Simulation summary

When LaPdNiP2 (lanthanum palladium nickel phosphide) [I-4m2] is calculated with PBEsol, the elastic constant C33 is 214.5 GPa, the elastic constant C44 is 86.16 GPa, the Drude plasma energy (mean over directions) is 4.022 eV, the Drude plasma energy (in the basal plane) is 3.770 eV, the Drude plasma energy (along c) is 4.483 eV and the resistivity times mean free path, ρλ (mean over directions) is 16.15 10⁻¹⁶ Ω m².
When Ca3MgO4 (calcium magnesium oxide) [Cmmm] (under uniaxial strain of -1.6% in the [001] direction) is calculated with MACE-MPA-0+D3(BJ) (machine-learned potential), the energy relative to the unstrained cell is 2.012 meV/atom and the uniaxial stress, positive in tension is -3.225 GPa.
When TiPdSi (titanium palladium silicide) [P6_3mc] is calculated with AM05, the volume is 14.7 Å³ per atom.
When In3Al2N3P2 [R3m] is calculated with r2SCAN, the calculated band gap is 0.00 eV.
When MgCd3Hg2S6 [P3m1] (+1.6% uniaxial strain along [11-20]) is calculated with BEEF-vdW, the volume is 26.6 Å³ per atom.
When zinc blende HgTe (biaxial ε∥ = +1%, (110) plane) is calculated with PBEsol (remark: without LO-TO splitting), the highest zone-center phonon frequency is 107 cm⁻¹. Experimentally, HgTe (zinc blende, F-43m) has a highest zone-centre phonon of 116 cm⁻¹ (film, 1.5 K, resonant Raman scattering).
When the Nb-Pd compound Nb5Pd [Cmmm] (biaxial ε∥ = +1%, (010) plane) is calculated with r2SCAN, the density of states within about 0.2 eV of the Fermi level is 0.838 states/eV per atom, the energy relative to the unstrained cell is 2.837 meV/atom and the mean in-plane stress, positive in tension is 2.508 GPa.
We ran PET-OMat-S (machine-learned potential) on AgF2 (silver fluoride) [P2_1/c] (biaxial ε∥ = +1%, (001) plane) and found that its energy relative to the unstrained cell is 0.225 meV/atom and its mean in-plane stress, positive in tension is 0.222 GPa.
When TiGeSi2O8 [Immm] (+1.6% biaxial strain in the (001) plane, other dimensions held) is calculated with PBEsol, the energy relative to the unstrained cell is 10.60 meV/atom and the mean in-plane stress, positive in tension is 11.52 GPa.
When the Fe-Pd compound FePd [I4_1/amd] (biaxial ε∥ = +1%, (001) plane) is calculated with PET-OMat-S (machine-learned potential) (remark: without LO-TO splitting), the highest zone-center phonon frequency is 218 cm⁻¹.
When Li2MgSnSe3S [P1] is calculated with PBEsol, the formation energy is -0.95 eV per atom.
We ran PET-OMAD-S (machine-learned potential) on ordered Ge0.75Sn0.25 [C2/m] and found that its formation energy is 0.03 eV per atom.
When ordered Ga0.5Al1.5NP [P3m1] is calculated with PBEsol, the volume is 15.3 Å³ per atom.
We ran optB88-vdW on CO2 [C2/c] and found that its volume is 14.8 Å³ per atom. Experimentally, CO2 (Pa-3) has a volume of 14.82 Å³/atom (150 K, diffraction).
We ran HSE06 on Sc3Ni6Zn2In [Immm] and found that its density of states within about 0.4 eV of the Fermi level is 0.503 states/eV per atom and its energy of mixing from ScNi2In and ScNi2Zn in the Fm-3m structure is 8.401 meV/atom.
When MgZn2S2Se [P3m1] is calculated with PBEsol, the formation energy is -0.95 eV per atom.
We ran r²SCAN+rVV10 on YSc2InN4 (yttrium scandium indium nitride) [I-4m2] and found that its calculated smallest direct gap is 1.165 eV.
When ZrTaC2 (zirconium tantalum carbide) [P4mm] (lattice parameters set to TiTaC2 values) is calculated with PBEsol, the resistivity at 300 K is 13.1 μΩ cm.
We ran PET-MAD-S 1.6 (machine-learned potential) on NaCdAs (sodium cadmium arsenide) [P-6m2] and found that its elastic constant C44 is 0.82 GPa and its Poisson's ratio (Hill average) is 0.396.
When ordered Sr1.75Ca0.25N [R3m] is calculated with HSE06, the calculated band gap is 0.00 eV.
We ran HSE06 on ordered GaInTe0.5S1.5Se [P1] and found that its density is 4.508 g/cm³, its mean distance to the nearest neighbour is 2.360 Å, its lattice constant a is 6.886 Å, its lattice constant b is 6.927 Å, its lattice constant c is 7.073 Å and its mean distance from the In site to its 4 nearest neighbours is 2.586 Å.
We ran PBEsol+DMFT on the Hf-Rh-Pt-Al compound HfRhPtAl [I-4m2] and found that its largest lasting moment of a d shell in the paramagnet is 0.023 μB, its largest instantaneous moment of a d shell is 1.187 μB and its mass enhancement of the quasiparticles is 1.035.
We ran HSE06 on B2 CaTe and found that its density is 4.638 g/cm³, its mean distance to the nearest neighbour is 3.391 Å, its lattice constant a is 3.916 Å and its mean distance from the Ca site to its 8 nearest neighbours is 3.391 Å. When CaTe (B1, Fm-3m) is measured, the density is 4.33 g/cm³.
When SbAsN6 [R3] (under uniaxial strain of +0.5% in the [11-20] direction) is calculated with HSE06, the calculated smallest direct gap is 1.903 eV.
We ran HSE06 on the Nb-Rh-Ni compound NbRhNi [I4mm] and found that its density of states within about 0.2 eV of the Fermi level is 0.319 states/eV per atom and its mean Fermi velocity is 4.792 10⁵ m/s.
When GaP (gallium phosphide) [P4_2/mnm] is calculated with PET-OMAD-S (machine-learned potential), the volume is 21.2 Å³ per atom. In the lab, GaP (F-43m) shows a volume of 20.24 Å³/atom (diffraction).
When YRu2Sb2 [I4/mmm] is calculated with PBEsol, the formation energy is -0.39 eV per atom.
We ran r2SCAN on AgRhSe2 (silver rhodium selenide) [R-3m] and found that its density is 7.873 g/cm³, its mean distance to the nearest neighbour is 2.610 Å, its lattice constant a is 3.679 Å, its lattice constant c is 19.90 Å and its mean distance from the Ag site to its 6 nearest neighbours is 2.899 Å.
When Sn2HfSiO8 [Cmmm] is calculated with PET-OMAD-S (machine-learned potential), the bulk modulus is 214 GPa.
When GaNbO4 (gallium niobium oxide) [C2/m] ((001)-plane biaxial strain: +1.5%, cell clamped out of plane) is calculated with DD-PBE0, the calculated smallest direct gap is 5.931 eV.
When MgBi4O8 (magnesium bismuth oxide) [P-1] (biaxial ε∥ = -2%, (001) plane) is calculated with evGW0@r²SCAN, the calculated band gap is 2.40 eV.
We ran PET-OMAD-S (machine-learned potential) on WGe2 (tungsten germanide) [I4/mmm] (remark: without LO-TO splitting) and found that its highest zone-center phonon frequency is 260 cm⁻¹.